Calculations on AuGe₂PdSr in F222, orthorhombic with r2SCAN+SOC yield a density of electronic states g(E) within roughly 0.4 eV on either side of the Fermi level of 0.425 states/eV per atom.
With LDA, we obtain for CsKNaSb in P-3m1, trigonal (uniaxial strain ∥ [11-20]: -1.5%) a cell volume per atom of 37 Å^3/atom.
Calculations on KLiMg3O4 in Cm with r²SCAN (remark: without LO-TO splitting) yield a highest-frequency Γ mode without LO–TO splitting of 659 1/cm.
With MACE-MPA-0 (machine-learned potential), we obtain for CuGaLaPt in R3m, rhombohedral an E_f of -0.7 eV atom⁻¹.
With optB88-vdW, we obtain for InGa2P2As in I-4m2 (+2.4% biaxial strain in the (001) plane) a cell volume per atom of 24 Å^3/atom.
Calculations on ordered MgAl₁.₅In₁.₅ in C222, orthorhombic with HSE06 yield an E_f of 0.0 eV atom⁻¹.
Calculations on La2Au3Ag in Pmm2 with PBEsol (remark: without LO-TO splitting) yield a highest-frequency Γ mode without LO–TO splitting of 164 1/cm.
With PET-OMAD-S (machine-learned potential), we obtain for BIn₄P₅ in R3m, rhombohedral a lowest optical phonon frequency at Γ (imaginary shown as negative) of 39.32 1/cm.
With TM, we obtain for strontium disilicide in P-3m1, trigonal a cell volume per atom of 23 Å^3/atom. In the lab, SrSi2 (P4132) shows a volume of 23.26 Å³/atom (diffraction).
With r²SCAN, we obtain for F₆NaPtRb in P312, trigonal (remark: without LO-TO splitting) a highest-frequency Γ mode without LO–TO splitting of 588 1/cm.
Calculations on C₃InLuN₆ in R3c, rhombohedral with r2SCAN+SOC yield a directionally averaged hole effective mass (harmonic mean) of 1.304 m0 and a formation energy referenced to the R-3c phases of Lu₂C₃N₆ and In₂C₃N₆ of 7.609 meV/atom.
With r2SCAN+D3(BJ), we obtain for AuLa₂LiO₂Te₂ in P-4m2, tetragonal (-0.75% (001) biaxial strain) a cell volume per atom of 21 Å^3/atom.
With PET-OMat-S (machine-learned potential), we obtain for Cd₅Se₈Sn₃ in R-3m, rhombohedral a lowest optical phonon frequency at Γ (imaginary shown as negative) of -25.51 1/cm.
Calculations on Hg₂MgSe₃ in Cmc2₁, orthorhombic with PBEsol (remark: without LO-TO splitting) yield a highest-frequency Γ mode without LO–TO splitting of 275 1/cm.
With PBEsol, we obtain for Ti3Mo5 in Cmmm an E_f of -0.1 eV atom⁻¹.
Calculations on AlLaZn₃ in I4mm, tetragonal with HSE06 yield a theoretical E_gap of 0.0 eV.
Calculations on Br₅ClCs₂Po in I4mm, tetragonal with r²SCAN yield a directionally averaged hole effective mass (harmonic mean) of 1.776 m0, an ω_max(Γ) of the simulation cell of 240.5 1/cm and a formation energy referenced to the Fm-3m phases of Cs₂PoBr₆ and Cs₂PoCl₆ of 2.454 meV/atom.
Calculations on MgPtSc in I4mm, tetragonal with PET-OMat-S (machine-learned potential) (remark: without LO-TO splitting) yield a highest-frequency Γ mode without LO–TO splitting of 321 1/cm.
With PBEsol, we obtain for CGe₅Si₂ in P3m1, trigonal a cell volume per atom of 19 Å^3/atom.
With HSE06+BSE, we obtain for SrO2 in Cmcm (+1% biaxial strain in the (001) plane) a binding energy Eb of the lowest-energy direct exciton of 2.740 eV.
With PBEsol+U, we obtain for strontium zincate in R-3m, rhombohedral (+2% (10-10) biaxial strain) a lowest optical phonon frequency at Γ (imaginary shown as negative) of 111.0 1/cm, a relative permittivity εr (electronic contribution, averaged over directions) of 3.368 and a static refractive index n(0) averaged over directions of 1.835.
Calculations on NbPd3Zn2 in P4/mmm with PBEsol yield an elastic stiffness coefficient c33 of 223.6 GPa, an elastic stiffness coefficient c44 of 105.9 GPa, an intraband plasma frequency ωp (isotropic average) of 5.289 eV, an in-plane Drude plasma frequency of 5.452 eV, a c-axis Drude plasma frequency of 4.949 eV and a ⟨ρλ⟩ (orientational average) of 11.57 10⁻¹⁶ Ω m².
Calculations on AuCsSe₃ in C2/c, monoclinic (+2.4% shear, axes [001] and [010]) with PBEsol (remark: without LO-TO splitting) yield a highest-frequency Γ mode without LO–TO splitting of 236 1/cm. When unstrained AuCsSe3 (C2/c) is measured, the highest zone-centre phonon is 243 cm⁻¹ (powder, far-IR absorption).
With HSE06, we obtain for PdMgSn in F-43m an elastic stiffness coefficient c44 of 28.25 GPa, a Poisson's ratio (Voigt–Reuss–Hill average) of 0.348, a polycrystalline longitudinal sound velocity of 4.292 km s⁻¹, a speed of sound (shear waves, polycrystal) of 2.073 km s⁻¹ and a Debye temperature from elastic wave velocities of 252.0 K.